DFT results

r2SCAN run on rhombohedral Si₁₃Sn (No. 146) finished: average volume per atom = 21.0 Å^3/atom
MACE-MPA-0 (machine-learned potential) run on cubic CaO₂₄Sr₇Zr₈ (No. 221) finished: average volume per atom = 14.7 Å^3/atom
CHGNet 0.3.0+D3(BJ) (machine-learned potential) run on trigonal S₂Se₄Sn₂Ti (No. 156) finished: average volume per atom = 22.3 Å^3/atom
SevenNet-0 (machine-learned potential) run on L12 MnNi3 (Pm-3m) finished: average volume per atom = 11.3 Å^3/atom; vs lab value: volume 11.60 Å³/atom (diffraction)
PBEsol run on Cu2InAlO4 (P-6m2), at 2 GPa finished: average volume per atom = 11.6 Å^3/atom
r2SCAN run on cubic zirconium(IV) nitride finished: average volume per atom = 11.1 Å^3/atom; vs lab value: volume 10.94 Å³/atom (diffraction)
MACE-MPA-0 (machine-learned potential) run on trigonal Al₂LaO₆Sc (No. 164) finished: average volume per atom = 12.0 Å^3/atom
PBE run on Lu8CoGa3 (P63mc) finished: average volume per atom = 23.4 Å^3/atom
PBEsol run on PtIrNi2Si4 (Pm) finished: average volume per atom = 13.2 Å^3/atom
PET-OMat-S (machine-learned potential) run on cubic CoO₆Pr₂Ti (No. 225) finished: average volume per atom = 12.0 Å^3/atom
PET-OMat-S (machine-learned potential) run on orthorhombic GaLuN₃Y (No. 44), at 12 GPa finished: average volume per atom = 12.0 Å^3/atom
r2SCAN run on tetragonal HfO₆Pb₂Sn (No. 107) finished: average volume per atom = 13.9 Å^3/atom
SevenNet-0 (machine-learned potential) run on rhombohedral InLuO₃ (No. 167) finished: average volume per atom = 14.0 Å^3/atom
PBE+D3(BJ) run on trigonal ordered AlSe₀.₈₇₅S₀.₁₂₅ (No. 156) finished: average volume per atom = 24.1 Å^3/atom
PBEsol run on monoclinic MoSi₆VZr (No. 3), -0.8% biaxial strain in the (001) plane finished: average volume per atom = 13.8 Å^3/atom
PBEsol run on YScBi2O6 (R3) finished: average volume per atom = 14.6 Å^3/atom
PBE run on monoclinic GeO₆Si₂ (No. 15) finished: average volume per atom = 11.3 Å^3/atom
PBE run on W2Al3 (Fmmm) finished: average volume per atom = 15.6 Å^3/atom
PET-OMat-S (machine-learned potential) run on monoclinic GaInPSb (No. 6) finished: average volume per atom = 28.1 Å^3/atom
rev-vdW-DF2 run on trigonal S₃Se₃Sn₂Zr (No. 156) finished: average volume per atom = 24.5 Å^3/atom
PBEsol run on trigonal Ag₂AuCl₃ (No. 164) finished: average volume per atom = 20.2 Å^3/atom
PBEsol run on HfScB2 (Pmc21) finished: average volume per atom = 12.8 Å^3/atom
PBEsol run on CsCl-type InRh finished: average volume per atom = 16.2 Å^3/atom; vs lab value: volume 16.32 Å³/atom (diffraction)
MEAM (force field) run on tetragonal Co₇Mn (No. 123) finished: average volume per atom = 11.1 Å^3/atom